How well do first-principles methods describe sarcopside-type Co3(PO4)2?

Density. Calculations give 4.18 g/cm³ with r2SCAN+U. Measurements give 3.8 g/cm³ (monoclinic).

Bulk modulus. Calculations give 104 GPa with r2SCAN+U. Experiment gives 75 GPa (farringtonite-type monoclinic, 300 K, high-pressure powder XRD).

Volume. Calculations give 11.19 Å³/atom with r2SCAN+U. Measurements give 11.17 Å³/atom (diffraction) and 12.29 Å³/atom (diffraction).